Calculated properties

[GGA-PBEsol] Ge2Pb7C [R3m]: volume per atom = 32 Å³ per atom
[r²SCAN] Li2MgGeSe3S [No. 1]: volume per atom = 23 Å³ per atom
[GGA-PBEsol] VSi [No. 198]: volume per atom = 13 Å³ per atom
[GGA-PBEsol] RhAg5 [P4/mmm]: volume per atom = 16 Å³ per atom
[HSE] KAuSe [Cmcm]: volume per atom = 32 Å³ per atom; vs lab value: volume 29.27 Å³/atom (diffraction)
[HSE06+D3(BJ)] AsSe2 [No. 12]: volume per atom = 24 Å³ per atom
[GGA-PBEsol] YNbO4 [No. 13], external pressure of 2.5 GPa: volume per atom = 12 Å³ per atom; vs lab value: YNbO4 (C2/c) at ambient pressure: volume 12.36 Å³/atom (diffraction)
[SevenNet-0 (machine-learned potential)] face-centered cubic Au, (111) plane strained biaxially by +1.5%: volume per atom = 18 Å³ per atom; vs lab value: unstrained Au (Fm-3m): volume 16.88 Å³/atom (293 K, diffraction)
[r²SCAN] Au2CrO2 [No. 164]: volume per atom = 13 Å³ per atom
[GGA-PBEsol] NiPd5In2Sn4 [No. 71]: volume per atom = 20 Å³ per atom
[HSE] delafossite PdCoO2 [R-3m]: volume per atom = 10 Å³ per atom
[SevenNet-0 (machine-learned potential)] BiNbO4 [Cmc21]: volume per atom = 15 Å³ per atom; vs lab value: BiNbO4 (P-1): volume 13.55 Å³/atom (diffraction)